First-principles data

Ba2GaTaO6 (space group Fm-3m) was studied in DD-r²SCANH with spin-orbit coupling, where its theoretical band gap equals 6.3 eV.

Within HSE, M′-NdTaO₄ (remark: 4f levels left out) is found to have a theoretical band gap of 5.6 eV.

Within r²SCAN+D4, NBrCl₂ (space group No. 25) is found to have a theoretical band gap of 2.1 eV.

Sr3WO6 (space group P21/c) was studied in DD-r²SCANH with spin-orbit coupling, where its theoretical band gap equals 5.6 eV.

Experiment gives BiPO4 (P21/c) a band gap of 3.92 eV (powder, diffuse reflectance). Within G0W0 with spin-orbit coupling, hexagonal BiPO₄ (space group No. 152) is found to have a theoretical band gap of 5.9 eV.

Rb₂K₂CdP₂ (space group No. 166) was studied in HSE, where its theoretical band gap equals 1.4 eV.

LuYS₃ (space group No. 63) was studied in HSE, where its theoretical band gap equals 1.6 eV.

Within r²SCAN, LaCoSi₃ (space group No. 107) is found to have a theoretical band gap of 0.0 eV.

KLiSiF₆ (space group No. 216) was studied in HSE, where its theoretical band gap equals 10.4 eV.

Li2AuI3 (space group C222) was studied in HSE, where its theoretical band gap equals 3.4 eV.

In experiments on MgZnO2 (alloy, P63mc), the band gap is 4.5 eV (film). Within HSE, MgZnO₂ (space group No. 216) is found to have a theoretical band gap of 3.5 eV.

Within HSE, K₂Li₃LuO₄ (space group No. 2) is found to have a theoretical band gap of 4.9 eV.

Measurements on LuBi (Fm-3m) find a band gap of 0 eV (metallic, no gap). rock-salt LuBi was studied in r²SCAN+rVV10, where its theoretical band gap equals 0.0 eV.

Ge₂BrCl₃ (space group No. 156) was studied in HSE, where its theoretical band gap equals 3.4 eV.

Y₃ThZn₄ (space group No. 229) was studied in r²SCAN, where its theoretical band gap equals 0.0 eV.

Within r²SCAN+rVV10, beta-LiAlH₄ is found to have a theoretical band gap of 4.5 eV.

ScI₃ (space group No. 194) was studied in HSE, where its theoretical band gap equals 2.4 eV.

Within HSE, Ba₂P₂TeO₉ (space group No. 2) is found to have a theoretical band gap of 5.2 eV.

LiCdSb (space group No. 62) was studied in HSE, where its theoretical band gap equals 0.5 eV.

CoSbTe (space group No. 198) was studied in r²SCAN, where its theoretical band gap equals 0.5 eV.

Within DD-r²SCANH with spin-orbit coupling, Tl₂SrHfS₄ (space group No. 15) is found to have a theoretical band gap of 2.2 eV.

Pr₂BiN (space group No. 129) was studied in r²SCAN+rVV10 (remark: 4f levels left out), where its theoretical band gap equals 0.0 eV.

Within G0W0 with spin-orbit coupling, Cs₂RhTlH₆ (space group No. 225) is found to have a theoretical band gap of 2.5 eV.

K₂Sn₂Ge₂O₇ (space group No. 164) was studied in HSE, where its theoretical band gap equals 3.3 eV.